Simulation summary

crystal; symmetry; case; functional; result; experimental value
L12 SnPt3; #221; -; DFT (PBE); lowest optical phonon at the zone centre (negative if imaginary) 82.64 cm⁻¹; -
InGaSb2; P3m1; -; MACE-MPA-0 (machine-learned potential); lowest optical phonon at the zone centre (negative if imaginary) 42.87 cm⁻¹; -
Ni2Ir2SiGe; #156; -; PET-OMat-S (machine-learned potential); lowest optical phonon at the zone centre (negative if imaginary) 75.80 cm⁻¹; -
MgSiAs2 (magnesium silicon arsenide); #166; -; MACE-MPA-0 (machine-learned potential); lowest optical phonon at the zone centre (negative if imaginary) 121.2 cm⁻¹; -
Al6P5As; #156; (0001)-plane biaxial strain: -1%; DFT (PBEsol); "lowest optical phonon at the zone centre (negative if imaginary) 53.65 cm⁻¹; mean electronic relative permittivity 8.497"; -
ZrAl2PbO6; #121; -; SevenNet-l3i5 (machine-learned potential); lowest optical phonon at the zone centre (negative if imaginary) -209.4 cm⁻¹; -
BiGaPt2; #59; -; PET-OMat-S (machine-learned potential); lowest optical phonon at the zone centre (negative if imaginary) 24.13 cm⁻¹; -
Zr2Ni8AgGa; R3m; -; SevenNet-l3i5 (machine-learned potential); lowest optical phonon at the zone centre (negative if imaginary) 47.15 cm⁻¹; -
AlGaP2; #156; uniaxial strain ε = +3% along [0001]; DFT-LDA; "lowest optical phonon at the zone centre (negative if imaginary) 93.22 cm⁻¹; mean electronic relative permittivity 9.556"; -
Cd2AsCl; #156; -; PBE+D3(BJ); lowest optical phonon at the zone centre (negative if imaginary) 27.62 cm⁻¹; -
ZnCdMg2O4; #156; under an applied pressure of 3 GPa; DFT-LDA; lowest optical phonon at the zone centre (negative if imaginary) 52.33 cm⁻¹; -
AlIn2As2Sb; #44; -; CHGNet 0.3.0 (machine-learned potential); lowest optical phonon at the zone centre (negative if imaginary) 14.55 cm⁻¹; -
Nb5TaN6; #187; -; MACE-MPA-0 (machine-learned potential); lowest optical phonon at the zone centre (negative if imaginary) 79.90 cm⁻¹; -
PbMg2Si; #194; -; revPBE; lowest optical phonon at the zone centre (negative if imaginary) -100.6 cm⁻¹; -
sulvanite-type copper tantalum sulfide; -; -; PET-OMat-S (machine-learned potential); lowest optical phonon at the zone centre (negative if imaginary) 82.31 cm⁻¹; -
GaYSc3N5; #8; -; PET-OMat-S (machine-learned potential); lowest optical phonon at the zone centre (negative if imaginary) 92.10 cm⁻¹; -
rutile SnO2; P42/mnm; +3% biaxial strain in the (001) plane; DFT (PBE); lowest optical phonon at the zone centre (negative if imaginary) 121.0 cm⁻¹; -
Au5Pd3; #99; -; PET-OMat-S (machine-learned potential); lowest optical phonon at the zone centre (negative if imaginary) 33.43 cm⁻¹; -
CaB12Si; #123; -; SevenNet-l3i5 (machine-learned potential); lowest optical phonon at the zone centre (negative if imaginary) -265.1 cm⁻¹; -
Zn5HgS6; #6; -; Stillinger-Weber (force field); lowest optical phonon at the zone centre (negative if imaginary) 60.34 cm⁻¹; -
tetragonal cesium superoxide; -; (001)-plane biaxial strain: +1%; SevenNet-l3i5 (machine-learned potential); lowest optical phonon at the zone centre (negative if imaginary) 94.86 cm⁻¹; -
SnS2; -; sheet; r2SCAN+D3(BJ); lowest optical phonon at the zone centre (negative if imaginary) 200.1 cm⁻¹; -
Hg6S5Se; P3m1; -; Stillinger-Weber (force field); lowest optical phonon at the zone centre (negative if imaginary) 25.42 cm⁻¹; -
CuSe (copper(II) selenide); -; freestanding sheet, cell parameters taken from FeSe; DFT (PBEsol); lowest optical phonon at the zone centre (negative if imaginary) 118.8 cm⁻¹; -
La2O2Te; I4/mmm; on the lattice of Gd2O2Te; DFT (PBEsol); lowest optical phonon at the zone centre (negative if imaginary) 115.6 cm⁻¹; -
CuCsCl2; #63; -; PET-OMat-S (machine-learned potential); lowest optical phonon at the zone centre (negative if imaginary) -60.33 cm⁻¹; -
SnSiC2; #186; under biaxial strain of -2.4% in the (0001) plane, other dimensions fixed; PET-OMAD-S+D3(BJ) (machine-learned potential); lowest optical phonon at the zone centre (negative if imaginary) 80.91 cm⁻¹; -
NiIr2Fe; #187; -; PET-OMat-S (machine-learned potential); lowest optical phonon at the zone centre (negative if imaginary) 82.81 cm⁻¹; -
CsCl-type rubidium chloride; -; (110)-plane biaxial strain: -2.4%; DFT (PBEsol); "lowest optical phonon at the zone centre (negative if imaginary) 96.12 cm⁻¹; mean electronic relative permittivity 2.797; long-wavelength refractive index (mean over directions) 1.672"; unstrained RbCl (Fm-3m): electronic permittivity 2.2, refractive index 1.53 (at 351 nm)
SrCdZnAs2; P3m1; +3% biaxial strain in the (0001) plane, other dimensions held; r2SCAN+D4; lowest optical phonon at the zone centre (negative if imaginary) 60.60 cm⁻¹; -
RuS2 (ruthenium disulfide); #205; cell parameters taken from RuSe2; DFT (PBEsol); lowest optical phonon at the zone centre (negative if imaginary) 132.0 cm⁻¹; -
AlScCu2O4; #164; -; MACE-MPA-0 (machine-learned potential); lowest optical phonon at the zone centre (negative if imaginary) 58.93 cm⁻¹; -